BaSeSO₆ [R3] | optB88-vdW | cell volume per atom 20.6 Å^3/atom
NaMnSb [P4/nmm], -1.5% [100] uniaxial strain | r²SCAN | cell volume per atom 26.2 Å^3/atom
MgCdO₂ [Pmmn] | r²SCAN | cell volume per atom 11.3 Å^3/atom
MoIr₃ [P6₃/mmc], (0001) plane strained biaxially by +0.75% | PET-OMat-S (machine-learned potential) | cell volume per atom 14.8 Å^3/atom [expt.: unstrained MoIr3 (P63/mmc): volume 14.29 Å³/atom (diffraction)]